Computed values

- CsBiTiS4 in P21: hybrid DFT (HSE06) calculated bandgap 2.8 eV
- BaCsSb in No. 129: hybrid DFT (HSE06) calculated bandgap 1.7 eV
- NaSCN in Pnma: DFT (PBE) calculated bandgap 4.2 eV
- MgBe3V8O24 in P1: hybrid DFT (HSE06) calculated bandgap 4.3 eV
- AgAuBr2Cl2 in C2/c: hybrid DFT (HSE06) calculated bandgap 1.6 eV
- NbO₄Tc in No. 113: DFT (r2SCAN) calculated bandgap 0.7 eV
- RbFeO2 in R-3m: r²SCAN+U calculated bandgap 2.0 eV
- FeNbO₄ in No. 30: DFT (r2SCAN) calculated bandgap 1.9 eV; vs expt.: FeNbO4 (alloy, Pbcn): band gap = 2.08 eV (photoelectrochemical spectral response)
- Lu₂O₈ThW in No. 82: hybrid DFT (HSE06) calculated bandgap 4.4 eV
- ordered Zr₂.₅Ti₀.₅O in No. 5: DFT (r2SCAN) calculated bandgap 0.0 eV
- K₄O₇V₂ in No. 5: hybrid DFT (HSE06) calculated bandgap 5.1 eV
- O₃PbZr in No. 62: hybrid DFT (HSE06) calculated bandgap 3.2 eV